Within DFT-PBEsol, In2PAs in R-3m is found to have an elastic stiffness coefficient c13 of 62.46 GPa, an elastic stiffness coefficient c33 of 107.2 GPa, an elastic stiffness coefficient c44 of 45.84 GPa, a free-carrier plasma energy averaged over all directions of 6.703 eV, a bare in-plane plasma frequency ω_p,ab of 6.652 eV and a c-axis Drude plasma frequency of 6.805 eV.
alpha-alane (AlH3) (at a pressure of 5 GPa) was studied in revPBE+D3(BJ), where its average electron effective mass equals 0.35 m_e.
C1 Si1 W2 in P-6m2 was studied in DFT-PBEsol, where its atomic volume equals 12.4 Å^3/atom.
Within DFT-PBEsol, Hf1 N3 Zr2 in I4/mmm is found to have an elastic stiffness coefficient c33 of 605.8 GPa, an elastic stiffness coefficient c44 of 124.1 GPa, a Hill-averaged Poisson ratio of 0.251, a polycrystalline longitudinal elastic wave velocity v_l of 7.198 km s⁻¹, a polycrystalline shear wave velocity of 4.150 km s⁻¹ and a Debye temperature (elastic) of 605.2 K.
Within DFT-PBEsol, NiAs-type ScTe in P6_3/mmc (-2.4% strain applied along the [0001] axis) is found to have a theoretical E_gap of 0.00 eV.
As1 Mo2 P1 in P-6m2 was studied in PBEsol+SOC, where its atomic volume equals 14.9 Å^3/atom.
Within DFT-PBEsol, AuGa2 in Fm-3m (+3% biaxial strain in the (001) plane) is found to have a ρ_calc of 9.732 g/cm3, a mean nearest-neighbor separation of 2.654 Å, a minimum distance from Au to its nearest neighbors of 2.654 Å, a first-shell Au bond distance (max.) of 2.654 Å and a strain along the (001) plane normal of -3.966 %.
Cl1 Na1 (+1.6% [110] uniaxial strain, lateral dimensions fixed) was studied in HSE06@PBE, where its theoretical minimum direct band gap equals 6.393 eV. In experiments on unstrained Cl1 Na1 (Fm-3m), the band gap is 8.6 eV (298 K).
Within DFT (LDA), C2 Mo1 W1 in R-3m is found to have a DOS near E_F (about ±0.2 eV) of 0.579 states/eV per atom and a Fermi-surface average of v_F of 6.114 10⁵ m/s.
LaAlSi in P-6m2 (on the lattice of SrAlSi) was studied in optB88-vdW (remark: doubtful), where its DOS near E_F (about ±0.2 eV) equals 0.315 states/eV per atom.
antifluorite Na2O (at a pressure of 5 GPa) was studied in DFT-PBEsol, where its theoretical minimum direct band gap equals 2.290 eV.
AlB2-type TiB2 (biaxially strained by -1.5% in the (0001) plane) was studied in DFT-PBEsol, where its ρ_ab (phonon-limited, 300 K) equals 5.016 μΩ-cm, its phonon-limited electrical resistivity ρ_c at 300 K equals 6.500 μΩ-cm, its total EPC strength λ equals 0.099 and its electron MFP at 300 K equals 44.95 nm. In the lab, unstrained TiB2 (P6/mmm) shows a resistivity of 9 μΩ cm (298 K) and a resistivity of 6.5 μΩ cm (single crystal, along c, 293 K).
Within DFT-PBEsol, In3 Pt2 in P-3m1 is found to have a ρ_0λ along c of 27.41 10⁻¹⁶ Ω m².
C2 Hf1 Si1 in P3m1 was studied in MACE-MPA-0 (machine-learned potential) (remark: doubtful: it relaxed to a cell whose proportions differ from the given one's by over 8%), where its atomic volume equals 13.0 Å^3/atom.
Within DFT-PBEsol, B4As3N in P-43m is found to have a κ_l,avg (300 K) of 107.7 W m⁻¹ K⁻¹ and a κ_l,avg (300 K, no isotope scattering) of 109.4 W m⁻¹ K⁻¹.
rhombohedral perovskite LaAlO3 was studied in HSE06@PBE, where its theoretical E_gap equals 5.95 eV. In the lab, it shows a band gap of 5.6 eV (single crystal, optical measurement).
Within DFT-PBEsol, 2H-SiC in P6_3mc (biaxially strained by +2% in the (0001) plane) is found to have a lattice parameter along the a axis of 3.137 Å, a unit-cell edge length c of 5.027 Å, a ρ_calc of 3.108 g/cm3, a mean nearest-neighbor separation of 1.902 Å, a minimum distance from Si to its nearest neighbors of 1.902 Å and a first-shell Si bond distance (max.) of 1.912 Å. Experimentally, unstrained SiC (2H wurtzite, P63mc) has a density of 3.2 g/cm³ (single crystal, X-ray density, X-ray diffraction). Experimentally, unstrained SiC (2H, P63mc) has a = 3.076, c = 5.048 Å.
ScAlN2 in R-3m (+1.6% biaxial strain in the (0001) plane, other dimensions held) was studied in PET-OMAD-S+D3(BJ) (machine-learned potential), where its E(ε) − E(0) equals 8.717 meV atom⁻¹ and its direction-averaged in-plane stress σ_ip (positive for tension) equals 8.904 GPa.
Within PBE+D4, Mg1 O1 is found to have an atomic volume of 9.6 Å^3/atom. In the lab, it shows a volume of 9.34 Å³/atom (diffraction).
CaCuS2 in P4/mmm was studied in DFT (LDA) (remark: doubtful), where its DOS near E_F (about ±0.2 eV) equals 0.317 states/eV per atom.
rock-salt BaS in Fm-3m (at 1.5 GPa) was studied in DFT-r2SCAN, where its theoretical minimum direct band gap equals 2.542 eV. As measured, BaS (NaCl structure, Fm-3m) at ambient pressure has a smallest direct gap of 3.94 eV (2 K, at X).
Within PET-MAD-S 1.6 (machine-learned potential), Al1 N1 (-0.75% strain applied along the [11-20] axis) is found to have an atomic volume of 10.4 Å^3/atom. Experimentally, unstrained Al1 N1 (P63mc) has a volume of 10.43 Å³/atom (diffraction).
Ge1 O4 Si1 in Cmmm was studied in MS2, where its directional harmonic mean hole mass ⟨1/m_h*⟩⁻¹ equals 1.287 m_e.
Within DFT-r2SCAN, rhombohedral Bi in R-3m (at a pressure of 4 GPa) is found to have an atomic volume of 33.0 Å^3/atom. As measured, Bi (R-3m) at ambient pressure has a volume of 35.38 Å³/atom (diffraction).
Within GW (G0W0 from PBE), fluorite CdF2 in Fm-3m is found to have a theoretical E_gap of 5.56 eV. Experiment gives it a band gap of 8.0 eV (approximate value).
Within PBEsol on HSE06 bands + spin-orbit coupling, cubic BAs in F-43m (at a pressure of 2.5 GPa) is found to have a μ_n (directional avg., T = 300 K) of 1390 cm²/Vs and a hole mobility μ_h at 300 K (averaged over directions) of 2128 cm²/Vs.
C2 Hf1 Ta1 in P-3m1 was studied in DFT-PBEsol, where its ρ_calc equals 13.06 g/cm3, its mean nearest-neighbor separation equals 2.286 Å, its lattice parameter along the a axis equals 3.176 Å, its unit-cell edge length c equals 5.580 Å and its average Hf-site bond length (6 nearest neighbors) equals 2.341 Å. Experimentally, Ta0.5Hf0.5C (alloy, rock salt, Fm-3m) has a density of 13.6 g/cm³ (X-ray diffraction).
Within DFT-PBE, Ag2 Br1 Cl1 in P4/mmm is found to have a Debye temperature (elastic) of 138.5 K.
Within MACE-MPA-0 (machine-learned potential), C1 N2 Nb2 W1 in P-6m2 (remark: without LO-TO splitting) is found to have a maximum zone-center phonon frequency (no LO-TO splitting) of 567 cm-1.
Within LDA (VWN), ScYAlN3 in P3m1 (remark: doubtful: the gap is so narrow that the bands may be inverted) is found to have a directional harmonic mean hole mass ⟨1/m_h*⟩⁻¹ of 0.429 m_e.
Within DFT-PBEsol, rutile GeO2 (biaxially strained by +0.5% in the (001) plane) is found to have a G_H of 129.2 GPa, a Hill-averaged Young's modulus of 323.8 GPa, an elastic stiffness coefficient c11 of 276.1 GPa, an elastic stiffness coefficient c12 of 157.7 GPa and an elastic stiffness coefficient c13 of 161.6 GPa. When unstrained GeO2 (P42/mnm) is measured, the C13 is 187.4 GPa (single crystal, ultrasonics). When unstrained GeO2 (rutile structure, P42/mnm) is measured, the C11 is 337.2 GPa (298 K) and the C12 is 188.2 GPa (298 K). When unstrained GeO2 (tetragonal, P42/mnm) is measured, the shear modulus is 150 GPa (isotropic average) and the Young's modulus is 378 GPa.
marcasite-type RuAs2 ((001) in-plane biaxial strain of +2%, no out-of-plane cell relaxation) was studied in LAK, where its theoretical E_gap equals 0.75 eV. In the lab, unstrained RuAs2 (Pnnm) shows an optical gap of 0.8 eV (powder, 295 K, approximate, diffuse reflectance).